{"compound": "Y2ScAlO6", "space_group": "R-3, No. 148", "system": "neutral vacant Sc site, 40 atoms/cell", "method": "r2SCAN meta-GGA", "total magnetic moment per cell [Bohr magnetons]": 3, "maximum local spin moment [Bohr magnetons]": 0.319}
{"compound": "ferroelectric orthorhombic hafnium oxide", "method": "HSE06@PBE", "computed direct band gap [eV]": 6.552, "lab value": "HfO2 (monoclinic, P21/c): smallest direct gap 5.61 eV (powder, 300 K, diffuse reflectance)"}